Compound; Space group; System; Method; Remark; Result; experiment
La3Bi2Te; Immm; (010) surface, 9.8 Å film; r2SCAN; -; "mean distance to the nearest neighbour 3.233 Å; distance between the film's outermost nuclei 6.820 Å; shortest distance between two atoms 3.160 Å"; -
monoclinic Cd₃Hg₃S₅Te; Cm; neutral S vacancy (V(S)) (site 1 of 3), 36-site supercell, all Δμ = 0 relative to the elemental phases; LDA; doubtful: it includes the strain energy of another functional's geometry; formation energy 2.0 eV; -
orthorhombic SiGe; Pmm2; P-on-Si substitution (P(Si)) (site 3 of 5), substitution level 1/16; PBEsol; -; substitution energy 0.4 eV; -
orthorhombic LaCuO₃; Ama2; Ca-on-La substitution (Ca(La)), substitution level 1/8; HSE06; -; "theoretical gap between filled and empty levels 1.863 eV; net spin moment of the cell 1 μB; largest spin moment on one atom 0.452 μB"; -
tetragonal MgCu₂GeSe₄; I4̄2m; -; PBEsol; without LO-TO splitting; highest zone-center phonon 285 cm-1; -
(101̄1)-oriented rhombohedral Sr₄In₂Ga surface; R3̄m; slab thickness = 14.3 Å; HSE06; -; theoretical band gap 0.0 eV; -
trigonal Mg₃Pd₄In₂; P3̄m1; neutral In vacancy (V(In)), supercell size: 36 atoms; r2SCAN; -; "mean outward shift of the defect site's first shell of neighbours -0.047 Å; largest shift of a host atom 0.401 Å"; -
rhombohedral Rh₄BiP₃S₄; R3; -; SCAN+rVV10; doubtful: it includes the strain energy of another functional's geometry; formation energy -0.7 eV/atom; -
GaAl2N3; Cc; (010) surface, 9.4 Å film; HSE06; -; theoretical band gap 3.6 eV; GaAl2N3 (alloy, P63mc): band gap = 4.87 eV (film, optical transmittance and reflectance)
cubic IrSn₂; Fm3̄m; Li-on-Sn substitution (Li(Sn)), substitution level 1/16; PBEsol; -; substitution energy 0.2 eV; -
CuAgSn8; C222; -; r2SCAN; -; "density 7.481 g/cm³; mean distance to the nearest neighbour 2.793 Å; lattice constant a 6.409 Å; lattice constant b 12.09 Å; lattice constant c 6.423 Å; mean distance from Ag to its 8 nearest neighbours 2.903 Å"; -
NbMoPt14; P4/mmm; neutral Pt vacancy (site 3 of 5), 32-atom cell, from the pure elements; HSE06; doubtful: it includes the strain energy of another functional's geometry; formation energy 2.4 eV; -